TaRuAs (F-43m) was studied in PET-OMat-S (machine-learned potential), where its longitudinal speed of sound in a polycrystal equals 4.661 km/s, its transverse speed of sound in a polycrystal equals 2.049 km/s and its elastic Debye temperature equals 263.8 K.

Mg2ZnO3 (I4/mmm) (+1.6% uniaxial strain along [001], other dimensions held) was studied in HSEsol, where its calculated band gap equals 4.01 eV.

In4AlAsSb4 (R3m) was studied in PBEsol, where its elastic constant C44 equals 20.06 GPa, its Poisson's ratio (Hill average) equals 0.295, its Vickers hardness (empirical estimate) equals 3.345 GPa, its longitudinal speed of sound in a polycrystal equals 3.752 km/s, its transverse speed of sound in a polycrystal equals 2.024 km/s and its elastic Debye temperature equals 211.5 K.

Within r²SCAN, LiYNiSi (F-43m) (on the lattice of LiYPdSi) is found to have a mean distance to the nearest neighbour of 2.787 Å and a mean distance from the Ni site to its 8 nearest neighbours of 2.787 Å.

Within PBEsol, Cd2Cu4S3Se3 (P3m1) is found to have a lowest optical phonon at the zone centre (negative if imaginary) of 23.12 cm⁻¹.

RuIrGe2 (P4/mmm) was studied in LDA, where its volume equals 13.8 Å³ per atom.

CuCdZn5Se7 (R3m) was studied in HSE06, where its calculated band gap equals 0.00 eV.

Si4GeSn3 (P-43m) was studied in r²SCAN (remark: without LO-TO splitting), where its highest zone-center phonon equals 366 cm⁻¹.

Within LDA, Ti4MoWAl6 (C2/m) (remark: doubtful: it includes the strain energy of another functional's geometry) is found to have an energy of mixing from Ti2MoAl3 and Ti2WAl3 in the Cmmm structure of 0.229 meV/atom.

Within SOGGA, LaCu2Zn3 (P6/mmm) is found to have a formation energy of -0.28 eV per atom.

β′-MoO3 (+2% biaxial strain in the (001) plane, other dimensions held) was studied in LDA, where its calculated smallest direct gap equals 1.056 eV. In experiments on MoO3 (orthorhombic alpha-MoO3, Pnma), the smallest direct gap is 3.2 eV (nanostructure, diffuse reflectance spectroscopy).

PdZnF6 (R-3) was studied in r²SCAN, where its lattice constant a equals 4.954 Å, its lattice constant c equals 13.65 Å, its density equals 4.909 g/cm³ and its mean distance to the nearest neighbour equals 1.932 Å. As measured, it has a = 4.95 Å (powder) and a density of 4.9 g/cm³ (LiSbF6 type, X-ray).

AlB4N3P2 (R3m) (-2% biaxial strain in the (0001) plane) was studied in PBEsol (remark: without LO-TO splitting), where its highest zone-center phonon equals 1077 cm⁻¹.

ZnO (I4/m) was studied in N12, where its mean electronic relative permittivity equals 3.601 and its long-wavelength refractive index (mean over directions) equals 1.898. Measurements on ZnO (P63mc) find an electronic permittivity of 3.7 (optical frequencies). Measurements on ZnO (hexagonal) find a refractive index of 2.01 (powder, pigment).

Within LDA, Na2InAlS4 (I-4) is found to have an electron effective mass of 0.28 electron masses.

SnGeSeTe (R3m) was studied in r²SCAN+SOC, where its volume equals 28.1 Å³ per atom.

Within PET-MAD-S 1.6 (machine-learned potential), Ag2CdGeS2Te2 (C2) is found to have a volume of 27.1 Å³ per atom.

BaAlCu2 (R3m) was studied in PBEsol, where its density of states within about 0.2 eV of the Fermi level equals 0.721 states/eV per atom, its mean Fermi velocity equals 4.487 10⁵ m/s, its elastic constant C11 equals 113.8 GPa, its elastic constant C12 equals 41.60 GPa, its elastic constant C13 equals 18.86 GPa and its elastic constant C33 equals 84.05 GPa.

Within LDA, RbCaCO3F (P-6m2) is found to have an electron effective mass of 0.55 electron masses.

LiSr2AgAs2 (P-6m2) (on the lattice of LiSr2AgP2) was studied in r²SCAN, where its mean distance to the nearest neighbour equals 2.773 Å and its mean distance from the As site to its 3 nearest neighbours equals 2.535 Å.

In2GaN3 (P-3m1) (-1% biaxial strain in the (0001) plane) was studied in GFN1-xTB (tight binding), where its volume equals 12.9 Å³ per atom.

Within PET-MAD-S 1.6 (machine-learned potential), Ti4ZnInN2 (P-6m2) (-1% uniaxial strain along [1-100]) is found to have a volume of 13.5 Å³ per atom.

Within MACE-MPA-0 (machine-learned potential), ZrCuSi2 (P4/nmm) (on the lattice of ZrCuGe2) is found to have a lowest optical phonon at the zone centre (negative if imaginary) of 114.7 cm⁻¹.

Cs2Ac2Se3S (Pm) was studied in HSE06, where its calculated band gap equals 3.25 eV.

CdI2-type NiO2 (+1.2% shear strain between [1-100] and [0001]) was studied in r²SCAN+D3(BJ) (remark: without LO-TO splitting), where its highest zone-center phonon equals 683 cm⁻¹.

LiGaSi2O6 (C222) was studied in SCAN+rVV10, where its hole mass (harmonic mean over directions) equals 2.506 m_e.

Within PBEsol, Hf3ZrMo6Cr2 (R3m) is found to have a formation energy of -0.12 eV per atom.

Within optB88-vdW, Au3Zn (Cmmm) is found to have a volume of 17.3 Å³ per atom. When Au3Zn (Cmce) is measured, the volume is 16.26 Å³/atom (diffraction).

Within r²SCAN+rVV10, SiGeS2Se2 (P-3m1) (remark: without LO-TO splitting) is found to have a highest zone-center phonon of 528 cm⁻¹.

Y3ScO (Pm-3m) was studied in HISS, where its calculated band gap equals 0.00 eV.

Sn2GeSi (I212121) was studied in HISS, where its hole mass (harmonic mean over directions) equals 0.085 m_e.

TiPtAl (P63/mmc) (-1.2% uniaxial strain along [11-20]) was studied in r²SCAN, where its lattice constant a equals 4.409 Å, its lattice constant c equals 5.461 Å, its density equals 9.835 g/cm³, its mean distance to the nearest neighbour equals 2.595 Å, its shortest distance from Al to its first shell of neighbours equals 2.528 Å and its longest distance from Al to its first shell of neighbours equals 2.898 Å. Experiment gives unstrained TiPtAl (P63/mmc) a = 4.393, c = 5.484 Å (single crystal, single-crystal X-ray diffraction).